Calculated properties

PBE predicts that Ba2YNbO6 in P4/mmm (P4/mmm order with 33% unlike pairs) has an atomic volume of 15.6 Å3/atom. In experiments on Ba2YNbO6 (Fm-3m), the volume is 14.99 Å³/atom (diffraction). PBE predicts that antifluorite dilithium selenide in Fm3̄m has an atomic volume of 18.0 Å3/atom. In experiments on it, the volume is 18.05 Å³/atom (diffraction). PBEsol predicts that monoclinic CoNi₃Ge₂Si₂ in Pm ((001) in-plane biaxial strain of +1.5%) has a longest Co bond length in the first coordination shell of 2.902 Å and a (001) out-of-plane strain of -1.442 %. vdW-DF-cx gives tetragonal Ba₃VO₅ in I4/mcm a largest local magnetic moment (spin contribution) of 0.766 μB. PBE+D3(BJ) predicts that trigonal AlB₂As₃ in P3m1 has a density of states within about 0.4 eV of the Fermi energy of 0.320 states/eV per atom. GW (G0W0 from PBEsol) gives cubic barium zirconium oxide in Pm3̄m a calculated energy gap of 4.77 eV. As measured, it has a band gap of 5.02 eV (powder, diffuse reflectance). PBE0@PBE predicts that a nanosheet of Sb₂STe₂ (biaxially strained in plane by -1.2%) has an electron affinity χ of 3.73 eV. PBEsol+SOC gives hexagonal CaZn₅ in P6/mmm a density of states within about 0.2 eV of the Fermi energy of 0.335 states/eV per atom. PBE0@PBE predicts that orthorhombic WMoO₆ in Imma (shear strain of +1.8% between the [010] and [001] directions) has a calculated energy gap of 2.39 eV. LDA predicts that orthorhombic Ga₄P₃As in Pmm2 has an atomic volume of 20.2 Å3/atom. MACE-MPA-0 (machine-learned potential) gives hexagonal AlBP₂ in P6̄m2 (remark: doubtful: it includes the strain energy of another functional's geometry) a heat of formation of 0.04 eV/atom. r²SCAN predicts that orthorhombic Ti₂Au₃In₃ in Amm2 has a density of states within about 0.2 eV of the Fermi energy of 0.591 states/eV per atom. WC predicts that orthorhombic W₂MoSe₉ in Cmmm has a heat of formation of 0.21 eV/atom. PBE predicts that Ti2NbVO8 in Pmmm has a longest Nb bond length in the first coordination shell of 2.011 Å. MACE-MPA-0+D3(BJ) (machine-learned potential) gives trigonal Ge₂S₃Se in P3m1 a c44 of 9.23 GPa and a Poisson's ratio (Voigt–Reuss–Hill average) of 0.296. PBE gives spinel tritin tetranitride in Fd3̄m a lattice parameter along the a axis of 9.142 Å, a density of 7.167 g/cc, a mean nearest-neighbour distance of 2.147 Å, a d_min(N–first shell) of 2.123 Å and a longest N bond length in the first coordination shell of 2.206 Å. In the lab, Sn3N4 (Fd-3m) shows a = 9.037 Å (powder, neutron diffraction) and a density of 7.42 g/cm³ (γ, spinel). PBEsol gives tetragonal Ag₂MnSnS₄ in I4̄2m an atomic volume of 22.5 Å3/atom. PBEsol predicts that rhombohedral PbSnSTe in R3m ((0001) in-plane biaxial strain of -0.5%) has an atomic volume of 28.1 Å3/atom. PBEsol predicts that orthorhombic InAlPAs in Pmm2 has an atomic volume of 24.0 Å3/atom. PBE+U gives Ni2VTeO6 in R3 a lattice parameter along the a axis of 5.235 Å and a lattice parameter c of 14.08 Å. r²SCAN gives Hf2VSiO8 in P-4m2 (at 1.5 GPa) a magnetization M of 0.08 μ_B/atom. HSE06@PBE gives trigonal GeSiO₄ in P312 a calculated energy gap of 6.26 eV. GW (G0W0 from PBE) gives rhombohedral ScInN₂ in R3̄m a calculated energy gap of 2.95 eV. LDA predicts that rock salt zirconium(III) nitride (+0.75% uniaxial deformation along [001]) has a density of states within about 0.2 eV of the Fermi energy of 0.329 states/eV per atom and a ⟨vF⟩ of 10.26 10⁵ m/s.